| Compound | Space group | Case | Theory | Remark | Result | lab value |
|---|---|---|---|---|---|---|
| orthorhombic WPt₂Cu | Pmmm | same cell size and shape as WRh₂Cu | optB88-vdW | - | density of states within about 0.2 eV of the Fermi level 0.792 states/eV per atom; mean Fermi velocity 3.751 10⁵ m/s | - |
| tetragonal AlP | P4₂/mnm | (100) in-plane biaxial strain of +0.5% | HSE06 | - | theoretical band gap 2.51 eV | unstrained AlP (F-43m): band gap = 2.45 eV (300 K, indirect absorption edge) |
| HfAg2 | P6/mmm | on the lattice of HfCu2 | PBEsol | - | density of states within about 0.2 eV of the Fermi level 0.481 states/eV per atom; mean Fermi velocity 5.568 10⁵ m/s; Drude plasma energy (mean over directions) 5.615 eV; Drude plasma energy (in the basal plane) 5.171 eV; Drude plasma energy (along c) 6.412 eV; resistivity times mean free path, ρλ (mean over directions) 10.17 10⁻¹⁶ Ω m² | - |
| rhombohedral NaBa₂CsCl₆ | R3 | - | r²SCAN | - | volume 36.9 Å³/atom | - |
| trigonal HgZnS₂ | P3m1 | - | Stillinger-Weber (force field) | - | lowest optical phonon at the zone centre (negative if imaginary) 74.55 cm⁻¹ | - |
| hexagonal NbCuAg | P6₃/mmc | - | MACE-MPA-0 (machine-learned potential) | - | lowest optical phonon at the zone centre (negative if imaginary) 51.22 cm⁻¹ | - |
| orthorhombic Ca₂Rh₃Co₂B₄ | Fmmm | - | PBEsol | - | density of states within about 0.4 eV of the Fermi level 0.355 states/eV per atom; shear modulus (Hill average) 97.36 GPa; Young's modulus (Hill average) 245.8 GPa; Poisson's ratio (Hill average) 0.262; longitudinal speed of sound in a polycrystal 6.724 km/s; transverse speed of sound in a polycrystal 3.816 km/s | - |
| Hf2Zr2N3 | I4/mmm | on the lattice of Hf2Nb2N3 | HSE06 | - | density of states within about 0.2 eV of the Fermi level 0.370 states/eV per atom | - |
| Rb2GeSeTe | P21/m | - | PBEsol | - | mean distance from the Rb site to its first shell of neighbours 3.480 Å | - |
| TlBiS2 | R3m | - | r²SCAN | without LO-TO splitting | highest zone-center phonon 248 cm-1 | - |
| CaAlGa3O7 | P1 | - | r²SCAN+D3(BJ)-ATM | - | electron effective mass 0.39 m_e | - |
| rhombohedral NaScO₂ | R-3m | pressure: 12 GPa | PBEsol | without LO-TO splitting | highest zone-center phonon 759 cm-1 | - |
| triclinic WRu₂ | P-1 | - | HSE06 | - | density of states within about 0.2 eV of the Fermi level 0.561 states/eV per atom; shear modulus (Hill average) 136.7 GPa; Young's modulus (Hill average) 359.9 GPa; Poisson's ratio (Hill average) 0.316; longitudinal speed of sound in a polycrystal 5.834 km/s; transverse speed of sound in a polycrystal 3.025 km/s | - |
| trigonal Ba₃OS₂ | P-3m1 | +1.6% axial strain in the [1-100] direction | MACE-MPA-0 (machine-learned potential) | - | energy relative to the unstrained cell 0.855 meV/atom; uniaxial stress, positive in tension 0.569 GPa | - |
| B3 CaTe | - | pressure: 1.5 GPa | HSE06 | - | theoretical smallest direct gap 3.907 eV | - |
| trigonal In₂Al₄P₅As | P3m1 | - | r²SCAN+D3(BJ) | - | volume 22.3 Å³/atom | - |
| cubic Ba₂IrZnO₆ | Fm-3m | (001) in-plane biaxial strain of -2% | HSE06 | not the ground state | magnetic moment 0.30 μB/atom | - |
| orthorhombic AlInAsBi | Pmm2 | same cell size and shape as AlInSbBi | PET-MAD-S 1.6 (machine-learned potential) | - | lowest optical phonon at the zone centre (negative if imaginary) 56.89 cm⁻¹ | - |
| cubic Rb₂LiScF₆ | Fm-3m | - | r²SCAN | - | density 3.902 g/cm³; mean distance to the nearest neighbour 2.218 Å; lattice constant a 8.307 Å; mean distance from the Sc site to its 6 nearest neighbours 2.025 Å | - |
| orthorhombic CdZn₃TeSSe₂ | Amm2 | - | HSE06 | - | theoretical band gap 0.97 eV | - |
| VRuCo2 | P4/mmm | - | PET-OMat-S (machine-learned potential) | - | bulk modulus 236 GPa | - |
| tetragonal CoNi₅ | P4/mmm | +1.6% [110] uniaxial strain, lateral dimensions fixed | r²SCAN | - | lowest optical phonon at the zone centre (negative if imaginary) 109.4 cm⁻¹ | - |
| ZrS | P4/nmm | -1.6% biaxial strain in the (110) plane | rev-vdW-DF2 | - | density of states within about 0.2 eV of the Fermi level 0.649 states/eV per atom; energy relative to the unstrained cell 10.08 meV/atom; mean in-plane stress, positive in tension -5.936 GPa | - |
| orthorhombic BS | Fmm2 | - | SevenNet-l3i5+D3(BJ) (machine-learned potential) | - | formation energy -0.53 eV/atom | - |